As measured, O2Si (P3121) has a shear modulus of 44.3 GPa (295 K, Voigt-Reuss-Hill average of measured elastic constants). As measured, O2Si (amorphous, fused silica) has a Young's modulus of 72 GPa (fibre). DFT-PBEsol predicts that orthorhombic tridymite (O2Si) (C222_1, orthorhombic) has a shear modulus (Hill average) of 25.64 GPa and a Young's modulus (Hill average) of 51.90 GPa.
rev-vdW-DF2 gives MoRu3 (P-6m2) (-1.5% uniaxial strain along [11-20]) a calculated band gap of 0.00 eV.
DFT-PBE gives a 2D form of BrHfN an ionization energy of 6.27 eV.
DFT-PBE gives Cr3Er2Pd2 (Cmcm, orthorhombic) a volume of 18.6 Å³ per atom.
DFT-PBEsol gives TiSiC2 (P63mc) (remark: without LO-TO splitting) a highest zone-center phonon of 791 cm⁻¹.
DFT-HSE06 predicts that BN2Sb (P-3m1, trigonal) has a calculated band gap of 2.41 eV.
DFT (LDA) gives a sheet of GeSnSe4 (on the lattice of ZrSnSe4) (remark: doubtful: the gap is so narrow that the bands may be crossed or inverted) a calculated smallest direct gap of 0.464 eV.
PBE+D3(BJ) gives BiS3Sb (Cm, monoclinic) a formation energy of -0.37 eV per atom.
rev-vdW-DF2 predicts that ordered MoSe0.25Te1.75 (P3m1, trigonal) ((0001) biaxial strain, ε = +1.5%) has a mean in-plane stress, positive in tension of 2.232 GPa.
PET-OMAD-S+D3(BJ) (machine-learned potential) gives AlGa2Sb3 (P3m1, trigonal) a bulk modulus of 54 GPa.
DFT-PBE predicts that In3Sn (Cmmm, orthorhombic) ((010) biaxial strain, ε = +0.75%) (remark: without LO-TO splitting) has a highest zone-center phonon of 103 cm⁻¹.
DFT-PBEsol gives Fe3La4O10 (I4/mmm, tetragonal) (remark: doubtful) a magnetic moment of 0.49 μB per atom.
Experiment gives AlCu (C2/m) a volume of 14.03 Å³/atom (diffraction). DFT-PBEsol gives AlCu (R-3m, rhombohedral) a volume of 13.3 Å³ per atom.
Experimentally, DyOCl (tetragonal PbFCl-type, P4/nmm) has an ordered moment of 10.1 μB (for Dy, 3.5 K, powder neutron diffraction). DFT-PBE predicts that DyOCl (Cmme) has a largest spin moment on one atom of 4.804 μB.
PBE+D3(BJ) gives ordered W0.5Mo0.5SeTe (P3m1, trigonal) ((0001) biaxial strain, ε = +0.75%) a strain normal to the (0001) plane of -0.315 %.
In experiments on TiCu (P4/nmm), the volume is 14.22 Å³/atom (diffraction). EAM (force field) predicts that gamma-TiCu (P4/nmm) has a volume of 14.8 Å³ per atom.
optB88-vdW predicts that SSn (Imm2, orthorhombic) (+2.4% equibiaxial strain in (010), other strain components zero) (remark: doubtful) has a highest zone-centre vibration of the computed cell of 106.3 cm⁻¹, an energy relative to the unstrained cell of 9.883 meV/atom and a mean in-plane stress, positive in tension of 2.275 GPa.
MACE-MPA-0+D3(BJ) (machine-learned potential) predicts that Cd2Se3Zn (I-4m2, tetragonal) ((001) biaxial strain, ε = -3%) has a volume of 26.2 Å³ per atom.
DFT-PBE gives Na6ZnGa2 (C2/m) (on the lattice of Na6ZnSn2) a density of states within about 0.2 eV of the Fermi level of 0.546 states/eV per atom.
SevenNet-l3i5 (machine-learned potential) gives CPb9 (I-4) (remark: doubtful: it relaxed to a cell whose proportions differ from the given one's by over 8%) an elastic constant C11 of 39.04 GPa, an elastic constant C12 of 42.42 GPa, an elastic constant C13 of 34.76 GPa, an elastic constant C33 of 34.82 GPa and an elastic constant C44 of 0.93 GPa.
r2SCAN+D3(BJ) predicts that Mo3ReS4Se4 (Pm) (-1.2% biaxial strain in the (001) plane) has a longest distance from Mo to its first shell of neighbours of 2.565 Å and a strain normal to the (001) plane of 0.659 %.
Experimentally, BP (F-43m) has a smallest direct gap of 4.25 eV (film, photo- and electroreflectance). DFT-PBE predicts that zinc-blende BP (F-43m) (-3% uniaxial strain along [110], other dimensions held) has a calculated smallest direct gap of 2.962 eV.
Experiment gives unstrained AuSn4 (Aea2) a volume of 24.84 Å³/atom (diffraction). DFT-PBE gives eta-AuSn4 (Ccce, orthorhombic) ((001) biaxial strain, ε = -0.75%) a volume of 26.5 Å³ per atom.
DFT-PBE gives ordered Ga0.5Al1.5O3 (R3, rhombohedral) (+2.4% equibiaxial strain in (0001), other strain components zero) a hole mass (harmonic mean over directions) of 2.078 m_e, an energy relative to the unstrained cell of 17.14 meV/atom and a mean in-plane stress, positive in tension of 12.43 GPa.